* NbSSe in P3m1, on the lattice of MoSSe: r2SCAN+D3(BJ) density of electronic states g(E) within roughly 0.2 eV on either side of the Fermi level 0.847 states/eV per atom
* Sc4InSeS2 in P2/m: DFT (r2SCAN) density of electronic states g(E) within roughly 0.2 eV on either side of the Fermi level 0.463 states/eV per atom, G_VRH 47.44 GPa, E_VRH 119.8 GPa, Poisson's ratio (Hill) 0.263, polycrystalline longitudinal sound velocity 5.705 km/s, polycrystalline shear wave velocity 3.235 km/s
* tetragonal Ni4BSi in P4/mmm: DFT (PBEsol) density of electronic states g(E) within roughly 0.2 eV on either side of the Fermi level 0.330 states/eV per atom
* monoclinic Ru3Al5 in C2/m: DFT (r2SCAN) density of electronic states g(E) within roughly 0.2 eV on either side of the Fermi level 0.408 states/eV per atom
* tetragonal Mo3Al4 in I4/mmm: DFT (PBEsol) density of electronic states g(E) within roughly 0.2 eV on either side of the Fermi level 0.681 states/eV per atom
* tetragonal ditantalum silicide (Ta2Si) in I4/mcm, uniaxially strained by -1.6% along [100]: DFT (PBEsol) density of electronic states g(E) within roughly 0.2 eV on either side of the Fermi level 0.550 states/eV per atom, energy relative to the unstrained structure 3.116 meV per atom, longitudinal stress in uniaxial tension (+) or compression (−) -3.922 GPa
* tetragonal MnPd3Ni4 in I4/mmm: WC density of electronic states g(E) within roughly 0.2 eV on either side of the Fermi level 1.207 states/eV per atom, DOS spin polarization near E_F -43.86 %, maximum local spin moment 3.389 Bohr magnetons
* cubic ZrPt7 in Fm-3m, uniaxially strained by +1.5% along [111]: DFT (r2SCAN) density of electronic states g(E) within roughly 0.2 eV on either side of the Fermi level 0.958 states/eV per atom, energy relative to the unstrained structure 2.600 meV per atom, longitudinal stress in uniaxial tension (+) or compression (−) 3.550 GPa
* trigonal ordered YAs0.5Sb0.5 in P3m1, at p = 6 GPa: AM05 density of electronic states g(E) within roughly 0.2 eV on either side of the Fermi level 0.181 states/eV per atom
* CaCu4In2Sn in R-3m: SOGGA density of electronic states g(E) within roughly 0.2 eV on either side of the Fermi level 0.391 states/eV per atom
* AlB2-type chromium diboride: DFT (LDA) density of electronic states g(E) within roughly 0.2 eV on either side of the Fermi level 0.869 states/eV per atom, ⟨v_F⟩ 2.691 10⁵ m/s, DOS spin polarization near E_F 53.45 %, maximum local spin moment 0.516 Bohr magnetons; vs lab value: ordered moment = 0.5 μB (hexagonal C32 (AlB2-type), single crystal, for Cr, neutron scattering)
* cubic CaIn in Pm-3m: rSCAN density of electronic states g(E) within roughly 0.2 eV on either side of the Fermi level 0.449 states/eV per atom, ⟨v_F⟩ 9.584 10⁵ m/s
* hexagonal Ru9Al in P-6m2, (11-20) in-plane biaxial strain of -1.5%: DFT (PBEsol) density of electronic states g(E) within roughly 0.2 eV on either side of the Fermi level 0.750 states/eV per atom, energy relative to the unstrained structure 12.62 meV per atom, average in-plane stress (tensile positive) -10.21 GPa
* trigonal SnTiMoSe6 in P3m1: r2SCAN+rVV10 density of electronic states g(E) within roughly 0.2 eV on either side of the Fermi level 0.255 states/eV per atom
* orthorhombic Pb3Ni2Se5 in Cmmm: rev-vdW-DF2 density of electronic states g(E) within roughly 0.2 eV on either side of the Fermi level 0.682 states/eV per atom
* Cd3HgS3Se in P4/mmm: MS2 density of electronic states g(E) within roughly 0.2 eV on either side of the Fermi level 0.119 states/eV per atom